Experimentally, TlGaSe2 (monoclinic, C2/c) has a band gap of 1.95 eV (indirect). We ran rev-vdW-DF2 on thallium gallium selenide (TlGaSe2) (space group I4/mcm, tetragonal) and found that its calculated band gap is 0.26 eV.
When tetragonal YC2 (space group I4/mmm) (+2.25% shear strain between [001] and [100]) is calculated with MACE-MPA-0 (machine-learned potential) (remark: without LO-TO splitting), the top optical phonon is 1646 cm-1.
When ZnSe (F-43m) is measured, the hole mobility is 28 cm²/(V s) (300 K, undoped). When unstrained ZnSe (F-43m) is measured, the electron mobility is 0.054 m²/(V s) (300 K, Hall mobility, highest value). When zinc monoselenide (ZnSe) (+1.5% biaxial strain in the (001) plane) is calculated with PBEsol on HSE06 bands + spin-orbit coupling, the electron mobility at 300 K (mean over directions) is 770.2 cm²/(V s), the electron mobility at 300 K (in the strained plane, on average) is 771.8 cm²/(V s), the electron mobility at 300 K (normal to the strained plane) is 767.1 cm²/(V s), the hole mobility at 300 K (mean over directions) is 91.81 cm²/(V s), the hole mobility at 300 K (in the strained plane, on average) is 77.86 cm²/(V s) and the hole mobility at 300 K (normal to the strained plane) is 119.7 cm²/(V s).
As measured, CdS (F-43m) has a band gap of 2.4 eV (zincblende, 300 K, direct). We ran HSE on zinc-blende CdS (space group F-43m) and found that its calculated band gap is 1.86 eV.
We ran r²SCAN on rock-salt RbCl (space group Fm-3m) and found that its hole mass (harmonic mean over directions) is 1.802 m_e.
When zinc germanium dinitride (ZnGeN2) (space group R-3m, rhombohedral) is calculated with GGA-PBEsol (remark: doubtful), the lattice thermal conductivity along the c axis at 300 K is 3.784 W/(m K).
When CdBeSSe (space group P3m1, trigonal) (-1.2% biaxial strain in the (0001) plane) is calculated with GGA-PBEsol, the lattice constant a is 3.752 Å, the lattice constant c is 6.622 Å, the density is 4.780 g/cm³, the mean distance to the nearest neighbour is 2.277 Å, the shortest distance from Be to its first shell of neighbours is 2.193 Å and the longest distance from Be to its first shell of neighbours is 2.246 Å.
When AuLi3 (space group Fm-3m, cubic) (+1.5% uniaxial strain along [001]) is calculated with GGA-PBEsol, the uniaxial stress, positive in tension is 0.095 GPa.
We ran r²SCAN on W2Nb (space group P-3m1, trigonal) and found that its resistivity times mean free path, ρλ (in the basal plane) is 8.329 10⁻¹⁶ Ω m² and its resistivity times mean free path, ρλ (along c) is 8.473 10⁻¹⁶ Ω m².
Experiment gives unstrained SnS2 (CdI2 type, P-3m1) a smallest direct gap of 2.88 eV (single crystal, forbidden direct transitions, optical absorption). We ran PBE+D3(BJ) on 2H-stannic sulfide (space group P-3m1, trigonal) (-0.5% biaxial strain in the (0001) plane) and found that its calculated smallest direct gap is 1.821 eV.
When VMo2B6 (space group R-3m) is calculated with GGA-PBEsol, the energy of formation is -0.48 eV/atom.
Experimentally, TiC (Fm-3m) has a volume of 10.13 Å³/atom (diffraction). When B1 titanium(IV) carbide is calculated with GFN1-xTB (tight binding), the volume is 9.8 Å³/atom.
We ran GGA-PBEsol on Ga3RhLa (space group I4mm, tetragonal) and found that its bulk modulus is 95 GPa.
When BGaP2 (space group P-4m2) is calculated with PET-OMAD-S (machine-learned potential) (remark: without LO-TO splitting), the top optical phonon is 663 cm-1.
We ran GW (G0W0 from PBE) on antifluorite sodium monosulfide (+2% biaxial strain in the (001) plane, other dimensions held) and found that its calculated smallest direct gap is 4.034 eV.
In experiments on unstrained AlN (2H, P63mc), the band gap is 6.2 eV (direct). We ran WC on aluminium nitride (AlN) (+3% uniaxial strain along [1-100]) and found that its calculated smallest direct gap is 3.891 eV.
We ran HSE06@PBE on hexagonal lanthanum oxysulphide (space group P-3m1, trigonal) and found that its calculated band gap is 4.43 eV.
When ScAgO2 (space group P63/mmc) is calculated with GGA-PBEsol, the volume is 13.6 Å³/atom.
Measurements on unstrained La2O2Te (I4/mmm) find a volume of 22.26 Å³/atom (diffraction). When La2O2Te (space group I4/mmm) (+4.5% biaxial strain in the (001) plane) is calculated with GGA-PBEsol, the volume is 22.7 Å³/atom.
We ran GGA-PBEsol on SnCdS2 (space group P-4m2, tetragonal) and found that its hole mass (harmonic mean over directions) is 0.753 m_e.
We ran r²SCAN on ZrWN (space group P3m1) and found that its resistivity times mean free path, ρλ (mean over directions) is 13.12 10⁻¹⁶ Ω m², its resistivity times mean free path, ρλ (in the basal plane) is 13.63 10⁻¹⁶ Ω m², its resistivity times mean free path, ρλ (along c) is 12.20 10⁻¹⁶ Ω m², its Poisson's ratio (Hill average) is 0.287, its longitudinal speed of sound in a polycrystal is 5.960 km/s and its transverse speed of sound in a polycrystal is 3.257 km/s.
In experiments on Mg (P63/mmc) at ambient pressure, the resistivity is 3.94 μΩ cm (single crystal, along c, 300 K). In experiments on Mg (hcp, P63/mmc) at ambient pressure, the resistivity is 4.48 μΩ cm (in the basal plane, 298 K) and the electron–phonon coupling constant is 0.29 (tunnelling, proximity tunnel effect). When alpha-elemental magnesium (at 6 GPa) is calculated with r²SCAN, the resistivity from phonons at 300 K (in the basal plane) is 3.607 μΩ cm, the resistivity from phonons at 300 K (along c) is 3.165 μΩ cm, the electron-phonon coupling constant λ is 0.184 and the electrons' mean free path at 300 K is 32.97 nm.
When L1₁-ordered CuPt (at 20 GPa) is calculated with GGA-PBE, the mean Fermi velocity is 8.073 10⁵ m/s, the Drude plasma energy (mean over directions) is 7.466 eV, the Drude plasma energy (in the basal plane) is 8.340 eV, the Drude plasma energy (along c) is 5.300 eV, the resistivity times mean free path, ρλ (mean over directions) is 7.765 10⁻¹⁶ Ω m² and the resistivity times mean free path, ρλ (in the basal plane) is 6.354 10⁻¹⁶ Ω m².
When caesium auride (CsAu) (space group Pm-3m, cubic) is calculated with GGA-PBEsol, the shear modulus (Hill average) is 8.24 GPa, the Young's modulus (Hill average) is 20.94 GPa, the elastic constant C11 is 22.36 GPa, the elastic constant C12 is 11.68 GPa and the elastic constant C44 is 11.01 GPa.
We ran GGA-PBE on ZnBeSeTe (space group P3m1, trigonal) and found that its hole mass (harmonic mean over directions) is 0.333 m_e.
When NiAs-type SnCu (space group P63/mmc) is calculated with PET-MAD-S 1.6 (machine-learned potential), the shear modulus (Hill average) is 6.34 GPa, the Young's modulus (Hill average) is 18.50 GPa, the elastic constant C11 is 76.18 GPa, the elastic constant C12 is 69.16 GPa, the elastic constant C13 is 79.73 GPa and the elastic constant C33 is 119.6 GPa.
Experiment gives PdSe (B34, P42/m) a band gap of 0.2 eV (polycrystal, thermal gap, n-type). When palladium monoselenide (PdSe) (space group P6_3/mmc, hexagonal) is calculated with r²SCAN, the calculated band gap is 0.00 eV.
We ran GGA-PBEsol on SnSi3 (space group P-4m2, tetragonal) (+1.5% biaxial strain in the (001) plane) and found that its shear modulus (Hill average) is 46.03 GPa, its Young's modulus (Hill average) is 113.3 GPa, its elastic constant C11 is 136.3 GPa, its elastic constant C12 is 26.28 GPa and its elastic constant C13 is 48.96 GPa.
When BP (zincblende, F-43m) at ambient pressure is measured, the electron mass is 0.67 m_e (300 K). We ran GGA-PBE on zinc blende boron monophosphide (at 3 GPa) and found that its mean electron mass is 0.31 m_e.
We ran GGA-PBEsol on γ-zirconium monohydride and found that its resistivity times mean free path, ρλ (in the basal plane) is 16.34 10⁻¹⁶ Ω m² and its resistivity times mean free path, ρλ (along c) is 8.174 10⁻¹⁶ Ω m².
We ran r²SCAN on beta-tin Si (space group I41/amd) and found that its density of states within about 0.2 eV of the Fermi level is 0.329 states/eV per atom, its mean Fermi velocity is 13.14 10⁵ m/s and its energy relative to the lonsdaleite structure is 422.7 meV/atom.
We ran GGA-PBEsol on NbHfB2 (space group R-3m, rhombohedral) and found that its density of states within about 0.2 eV of the Fermi level is 0.371 states/eV per atom, its mean Fermi velocity is 6.461 10⁵ m/s, its shear modulus (Hill average) is 125.6 GPa, its Young's modulus (Hill average) is 314.7 GPa, its elastic constant C11 is 366.1 GPa and its elastic constant C12 is 118.1 GPa.